DFT results

When Ga3SeP2 in Immm, No. 71 is calculated with DFT-HSE06, the V/N is 17.7 Å^3/atom. When Cu3Al2GaS6 in C2/m, No. 12 is calculated with LDA+U, the V/N is 18.0 Å^3/atom. We ran HISS on Ti6Cd2Cu in Fmmm, No. 69 (uniaxially strained by +1.5% along [010]) and found that its V/N is 17.3 Å^3/atom. When La2NiAg in R3m, No. 160 is calculated with DFT-r2SCAN, the V/N is 27.9 Å^3/atom. When Ge2Sn5Si in Cmm2, No. 35 (+1.5% biaxial strain parallel to (001)) is calculated with DFT-r2SCAN, the V/N is 32.1 Å^3/atom. When SrLuAuS3 in Cmcm, No. 63 is calculated with DFT-r2SCAN, the V/N is 22.3 Å^3/atom. When Cu3Au-type PtNi3 is calculated with HSEsol, the V/N is 12.1 Å^3/atom. When NbPdGe in P-62m, No. 189 is calculated with MS-PBEl, the V/N is 15.7 Å^3/atom. When Ag2Zn in I4/mmm, No. 139 (-1.2% biaxial strain parallel to (100)) is calculated with DFT-HSE06, the V/N is 16.5 Å^3/atom. When hexagonal Pd2Ge is calculated with SG4, the V/N is 14.7 Å^3/atom. When LaZn2HgSi in Fmm2 is calculated with r²SCAN+SOC, the V/N is 20.2 Å^3/atom. We ran HISS on InHCl in I4/mmm, No. 139 (P = 4 GPa) and found that its V/N is 20.2 Å^3/atom. We ran DFT-r2SCAN on sphalerite-type CdSe (+2.4% biaxial strain parallel to (110)) and found that its V/N is 29.6 Å^3/atom. When unstrained CdSe (P63mc) is measured, the volume is 28.05 Å³/atom (diffraction). We ran MS0 on In3Al2P3As2 in R3m, No. 160 (P = 1.5 GPa) and found that its V/N is 24.2 Å^3/atom. When LuInN2 in I4_1/amd, No. 141 is calculated with DFT-PBEsol, the V/N is 12.9 Å^3/atom. We ran DFT-r2SCAN on Al3P2As in Imm2 (at 3 GPa) and found that its V/N is 20.6 Å^3/atom. We ran MACE-MPA-0 (machine-learned potential) on Al7N2P4As in R3m, No. 160 and found that its V/N is 18.0 Å^3/atom. When MgZrPbO5 in P-1 is calculated with SevenNet-0 (machine-learned potential), the V/N is 13.3 Å^3/atom. When MgYAu2 in Fm-3m, No. 225 is calculated with DFT (LDA), the V/N is 19.4 Å^3/atom. When MgTiPd2 in Fm-3m, No. 225 is calculated with BEEF-vdW, the V/N is 16.3 Å^3/atom. When Na2MnO2 in P-3m1, No. 164 is calculated with DFT-r2SCAN, the V/N is 14.7 Å^3/atom. When SrCaAu2P2 in P-3m1, No. 164 is calculated with DFT-PBEsol, the V/N is 21.3 Å^3/atom. When RbLi2ScP2 in P-3m1, No. 164 is calculated with DFT-HSE06, the V/N is 20.7 Å^3/atom. We ran PBEsol+D3(BJ) on Ba2MgInZn2Ga4 in C222, No. 21 and found that its V/N is 21.9 Å^3/atom. When MnAu5 in Cmmm is calculated with DFT-HSE06, the V/N is 17.4 Å^3/atom. When Se in C2/m, No. 12 is calculated with rVV10, the V/N is 28.8 Å^3/atom. When Se (P21/c) is measured, the volume is 28.47 Å³/atom (173 K, diffraction). When ScAsO3 in R3m, No. 160 is calculated with r²SCAN+D3(BJ)-ATM, the V/N is 14.4 Å^3/atom. When CuGa2AsS2 in I-4m2 (-2% uniaxial strain along [100]) is calculated with PBEsol+D3(BJ), the V/N is 19.3 Å^3/atom. When ZnIn3PTe2Se2 in P1, No. 1 is calculated with DFT-r2SCAN, the V/N is 29.8 Å^3/atom. When CrCu3Te2Se2 in Cmm2, No. 35 is calculated with HISS, the V/N is 24.8 Å^3/atom. When HfZrSnC in P63mc is calculated with DFT-PBEsol, the V/N is 17.3 Å^3/atom. When Pb2ClF5 in I4mm, No. 107 is calculated with DFT-PBEsol, the V/N is 24.3 Å^3/atom.